GW (G₀W₀@PBEsol) predicts that trigonal Pt2SnS3Se3 (#156) ((0001) biaxial strain, ε = -2.4%) has a calculated minimum direct energy gap of 1.629 eV. r2SCAN+rVV10 predicts that trigonal Zr3HfS6Se2 (#156) has a heat of formation of -1.79 eV per atom. DFT-PBEsol predicts that tetragonal InCs2Cl5 (#123) has a cell volume per atom of 34.6 Å³/atom. DFT-PBEsol gives beta-Li3PO4 (Pmn21) (-3% uniaxial strain along [100], other dimensions held) (remark: without LO-TO splitting) a highest optical phonon frequency at Γ of 1031 cm⁻¹. When unstrained Li3PO4 (Pmn21) is measured, the highest zone-centre phonon is 1093 cm⁻¹ (powder, infrared absorption). DFT-PBEsol gives rhombohedral Pb2ScLiO6 (#146) a heat of formation of -1.76 eV per atom. DFT-PBEsol predicts that orthorhombic Al2GaPAs2 (#44) (-3% equibiaxial strain in (100), other strain components zero) has a calculated band gap of 1.02 eV. DFT-PBEsol predicts that orthorhombic Ba3C (#67) has a heat of formation of 0.50 eV per atom. HSEsol gives orthorhombic Al2Mn3Si (#65) (remark: doubtful) a cell volume per atom of 14.0 Å³/atom. DFT-HSE06 predicts that hexagonal Al3Cu2Gd (#191) has a N(E) within ~0.2 eV of EF of 0.187 states/eV per atom, a spin polarization P close to the Fermi level of 10.72 % and a maximum spin magnetic moment on a single atom of 7.156 μ_B. r2SCAN+D3(BJ) predicts that monoclinic C2H6Hg (#14) has a cell volume per atom of 10.5 Å³/atom. PET-OMAD-S (machine-learned potential) predicts that trigonal zinc(II) oxide (ZnO) (#156) ((0001) biaxial strain, ε = +2.4%) has a cell volume per atom of 12.1 Å³/atom. In the lab, unstrained ZnO (P63mc) shows a volume of 11.90 Å³/atom (298 K, diffraction). PET-OMat-S (machine-learned potential) gives V3Ta2Al (P4/mmm) an elastic constant C44 of 56.89 GPa, a Voigt-Reuss-Hill Poisson ratio ν_VRH of 0.341, a longitudinal sound velocity vl (polycrystalline) of 4.947 km/s, a polycrystalline transverse sound velocity of 2.429 km/s and a Debye temperature ΘD from the average sound velocity of 325.8 K. DFT-r2SCAN gives monoclinic ordered Ga0.5Al0.5N (#8) an electron effective mass m* of 0.25 m_e. DFT-r2SCAN predicts that hexagonal Fe2LaGe (#194) has a net magnetization of 1.10 μB/atom. r2SCAN-L predicts that rhombohedral TiCr2NiO6 (#146) (remark: doubtful: it includes the strain energy of another functional's geometry) has a heat of formation of -2.31 eV per atom. DFT-r2SCAN gives tetragonal Ni2VTiSi4 (#123) (P4/mmm ordering, 67% unlike pairs) a N(E) within ~0.4 eV of EF of 0.527 states/eV per atom and a relative energy taking the P4/mmm atomic ordering with 33% unlike-species pairs as zero of 10.59 meV/atom. PET-MAD-S 1.6 (machine-learned potential) predicts that tetragonal rubidium perrhenate (RbReO4) (#88) ((100) biaxial strain, ε = +3%) has a strain energy of 2.757 meV/atom and a mean in-plane normal stress in the tension-positive convention of 0.780 GPa. MACE-MPA-0 (machine-learned potential) predicts that monoclinic TiCaAs2O8 (#12) has a lowest zone-center optical phonon frequency (negative if imaginary) of 58.98 cm⁻¹. DFT (LDA) gives tetragonal VCu2NaS4 (#111) (remark: doubtful: it includes the strain energy of another functional's geometry) a heat of formation of -0.79 eV per atom. PET-OMat-S (machine-learned potential) predicts that monoclinic Pd2Ba3P4 (#12) has a GH of 35.82 GPa, an aggregate Young's modulus Y (VRH) of 90.36 GPa, a Voigt-Reuss-Hill Poisson ratio ν_VRH of 0.261, a longitudinal sound velocity vl (polycrystalline) of 4.421 km/s, a polycrystalline transverse sound velocity of 2.513 km/s and a Debye temperature ΘD from the average sound velocity of 286.9 K. DFT (LDA) predicts that trigonal Pt2TiS2Se4 (#164) (+2% equibiaxial strain in (0001), other strain components zero) has a N(E) within ~0.2 eV of EF of 0.308 states/eV per atom. DFT-r2SCAN gives monoclinic Co2Au2TeO6 (#12) ((010) biaxial strain, ε = +1.5%) (remark: doubtful) a strain energy of 4.106 meV/atom. PET-OMat-S (machine-learned potential) gives UFeAs2 (P4/nmm) (+1% uniaxial strain along [100]) a cell volume per atom of 17.5 Å³/atom. DFT-PBEsol gives monoclinic Al6Ta (#12) a N(E) within ~0.2 eV of EF of 0.475 states/eV per atom, a GH of 43.47 GPa, an aggregate Young's modulus Y (VRH) of 114.2 GPa, a Voigt-Reuss-Hill Poisson ratio ν_VRH of 0.314, a longitudinal sound velocity vl (polycrystalline) of 5.674 km/s and a polycrystalline transverse sound velocity of 2.956 km/s.